MACE-MPA-0 (machine-learned potential) predicts that the (110) surface of MgNi2Ga (P4/mmm) (6.2 Å film) has a surface energy of 1.1 J/m2.
SOGGA gives the CdNaSbS3(001) surface (C2/c) (16.5 Å thin film) a surface energy of 0.2 J/m2.
DFT-PBEsol predicts that the IrV8(100) surface (I4/mmm) (4.4 Å thin film) has a density of states within about 0.2 eV of the Fermi level of 1.842 states/eV per atom.
DFT-PBEsol gives a neutral Fe monovacancy (VFe) in PtFeMnTi (F-43m) (32-atom simulation cell) a mean outward shift of the defect site's first shell of neighbours of -0.041 Å and a largest shift of a host atom of 0.049 Å.
r2SCAN+rVV10 predicts that Bi2SrO4 (C2/m) has a calculated band gap of 3.0 eV.
DFT-PBEsol predicts that ZnCd4Se2Te3 (Imm2) has an energy of formation of -0.4 eV/atom.
DFT-HSE06 gives a neutral Ba vacancy in BaScAsO5 (C2/c) (32-atom cell) a mean outward shift of the defect site's first shell of neighbours of 0.046 Å and a largest shift of a host atom of 0.369 Å.
DFT (LDA) gives CoZrScSi2 (C2/m) a density of states within about 0.2 eV of the Fermi level of 0.574 states/eV per atom.
evGW0@r2SCAN gives the (110) surface of LiMgN (F-43m) (7.0 Å film) a calculated band gap of 3.2 eV. Experimentally, bulk LiMgN (alloy, Fm-3m) has a band gap of 3.2 eV (photoacoustic spectroscopy).
WC gives Li2Cs3Br5 (Cm) a calculated widest gap near the Fermi level of 4.289 eV and a calculated gap between filled and empty levels of 4.289 eV.
HISS predicts that Ga substituting for B (GaB) in Cu2Rh4Sc2B (I4/mmm) (site fraction 1/4) has a density of states within about 0.4 eV of the Fermi level of 0.181 states/eV per atom.
r2SCAN+rVV10 gives Ta4W4Mo3 (C2/m) an energy of formation of -0.1 eV/atom.
DFT-PBEsol gives a neutral C vacancy in VZrCN (R-3m) (32-atom cell, from the pure elements) a defect formation energy of 0.4 eV.
DFT-PBEsol gives Al4NiCoRu2 (P4/mmm) a lattice constant a of 4.115 Å and a lattice constant c of 5.829 Å.
DFT-r2SCAN gives neutral F at an interstitial site (F_i) in RuBi2CaO6 (R3) (30-atom simulation cell) a density of states within about 0.4 eV of the Fermi level of 0.141 states/eV per atom, a spin polarisation near the Fermi level of -93.04 %, a net spin moment of the cell of 7 μB and a largest spin moment on one atom of 1.588 μB.
HSE06+D3(BJ) gives VSe2 (P-6m2) a largest spin moment on one atom of 1.348 μB.